Simulation summary

Task: estimate the r2SCAN meta-GGA result for ScPtPdCd (space group #119).
Answer: energy of formation -0.9 eV per atom

Q: What does PET-OMAD-S (machine-learned potential) give for Hf3Zr3CN (space group P3) (1 + 1 superlattice)?
A: The energy of formation is -0.8 eV per atom.

Q: What does SevenNet-0 (machine-learned potential) give for Nb2Ta2AlGa (space group P-3m1) (2 + 2 superlattice)?
A: The shear modulus (Hill average) is 24.49 GPa, the Young's modulus (Hill average) is 70.05 GPa, the Poisson's ratio (Hill average) is 0.430, the longitudinal speed of sound in a polycrystal is 4.396 km/s, the transverse speed of sound in a polycrystal is 1.540 km/s and the elastic Debye temperature is 201.6 K.

Task: estimate the mTASK result for K6OSeS (space group P3m1) (1/1 SL).
Answer: mean electron mass 0.58 electron masses

Q: What does RPA@r2SCAN give for Cu<sub>2</sub>InGaO<sub>4</sub> (space group #166) (m/n superlattice, m = 1, n = 1)?
A: The energy of formation is -1.4 eV per atom.

Q: What does HSE06 hybrid DFT give for ScNbO<sub>4</sub> (space group #18)?
A: The energy of formation is -3.2 eV per atom.

Q: What does TM give for Zn2SeS (space group P-4m2) (2 + 2 superlattice)?
A: The mean electron mass is 0.14 electron masses.

Task: estimate the LAK result for Ti2CuAl2 (space group I4mm).
Answer: density of states within about 0.4 eV of the Fermi level 0.629 states/eV per atom

Task: estimate the TASK result for Hf<sub>2</sub>Ru (space group #123).
Answer: density of states within about 0.4 eV of the Fermi level 0.610 states/eV per atom

Task: estimate the SevenNet-l3i5 (machine-learned potential) result for TaNiPt (space group #38) (m/n superlattice, m = 1, n = 1).
Answer: volume 15 Å³ per atom

Experimentally, ScVO4 (I41/amd) has a = 6.788, c = 6.139 Å (296 K, diffraction) and a density of 3600 kg/m³.
Task: estimate the HSE06 hybrid DFT result for zircon-type ScVO<sub>4</sub>.
Answer: lattice constant a 6.789 Å, lattice constant c 6.110 Å, density 3.772 g/cm³, mean distance to the nearest neighbour 1.768 Å and mean distance from V to its 4 nearest neighbours 1.694 Å

Q: What does EAM (force field) give for TiCoNiAl<sub>2</sub> (space group #6) (m/n superlattice, m = 1, n = 1) (remark: doubtful: it relaxed to a cell whose proportions differ from the given one's by over 8%)?
A: The shear modulus (Hill average) is 40.04 GPa, the Young's modulus (Hill average) is 105.4 GPa, the Poisson's ratio (Hill average) is 0.317, the longitudinal speed of sound in a polycrystal is 5.481 km/s, the transverse speed of sound in a polycrystal is 2.840 km/s and the elastic Debye temperature is 386.5 K.

Q: What does r2SCAN meta-GGA give for In<sub>2</sub>Se<sub>2</sub>TeS (space group #8) (m/n superlattice, m = 1, n = 1)?
A: The computed band gap is 0.4 eV.

Task: estimate the r2SCAN meta-GGA result for La2Y2GePTe2 (space group Cmmm) (3 + 3 superlattice).
Answer: energy of formation -1.5 eV per atom

Q: What does mBEEF give for SrRhNiBi<sub>2</sub> (space group #129) (remark: doubtful: it includes the strain energy of another functional's geometry)?
A: The energy of formation is -0.5 eV per atom.

Q: What does EAM (force field) give for MoWPt<sub>2</sub>Pd<sub>2</sub> (space group #25) (m/n superlattice, m = 1, n = 1)?
A: The volume is 16 Å³ per atom.

Task: estimate the DFT (PBEsol) result for Ca<sub>4</sub>Pt<sub>4</sub>AlCd (space group #47) (m/n superlattice, m = 1, n = 1).
Answer: density of states within about 0.4 eV of the Fermi level 0.397 states/eV per atom

Q: What does DFT (PBEsol) give for AuAlZn (space group #129) (m/n superlattice, m = 1, n = 1)?
A: The energy of formation is -0.3 eV per atom.

Task: estimate the DFT (PBEsol) result for HfTiNi3CuGa2 (space group P3m1) (2 + 2 superlattice).
Answer: energy of formation -0.5 eV per atom

Q: What does r2SCAN meta-GGA give for BaCaCu2AsSb (space group Pmm2) (2 + 2 superlattice)?
A: The mean distance from Ba to its 12 nearest neighbours is 3.404 Å.

Task: estimate the SCAN+rVV10 result for Ba<sub>2</sub>ZrNbO<sub>6</sub> (space group #123) (m/n superlattice, m = 1, n = 1).
Answer: volume 14 Å³ per atom

Q: What does r2SCAN meta-GGA give for ScCu<sub>2</sub>Ag<sub>2</sub>Sn (space group #44) (m/n superlattice, m = 1, n = 1)?
A: The density of states within about 0.4 eV of the Fermi level is 0.529 states/eV per atom.

Task: estimate the TM result for RbBrF (space group #139) (remark: doubtful: it includes the strain energy of another functional's geometry).
Answer: energy of formation -1.9 eV per atom

Q: What does r2SCAN meta-GGA give for BaSnN<sub>2</sub> (space group #122)?
A: The mean electron mass is 0.32 electron masses.

Q: What does DFT (PBEsol) give for PuRh3B2 (space group P6/mmm)?
A: The energy of formation is -0.7 eV per atom.

Experimentally, PtCu3 (Pm-3m) has a formation enthalpy of -43.19 kJ/mol (powder, direct synthesis calorimetry).
Task: estimate the r2SCAN-L result for PtCu3 (space group Pm-3m) (remark: doubtful: it includes the strain energy of another functional's geometry).
Answer: energy of formation -0.1 eV per atom

Task: estimate the r2SCAN meta-GGA result for LaTaFeSn<sub>2</sub> (space group #65) (m/n superlattice, m = 2, n = 2).
Answer: volume 23 Å³ per atom

Task: estimate the DFT (PBEsol) result for Ti<sub>3</sub>Mn<sub>3</sub>O (space group #162) (m/n superlattice, m = 2, n = 2).
Answer: net moment 1.2 μB per atom

Q: What does SCAN give for MnP-type IrSi (space group Pnma)?
A: The density of states within about 0.4 eV of the Fermi level is 0.378 states/eV per atom.

Q: What does r2SCAN meta-GGA give for Pt2B (space group P4/mmm)?
A: The density of states within about 0.4 eV of the Fermi level is 0.267 states/eV per atom.

Task: estimate the r2SCAN meta-GGA result for Ti3S (space group Cmcm).
Answer: density of states within about 0.4 eV of the Fermi level 0.738 states/eV per atom

Q: What does PET-OMAD-S (machine-learned potential) give for LaYScGaC (space group #47) (m/n superlattice, m = 3, n = 3)?
A: The volume is 22 Å³ per atom.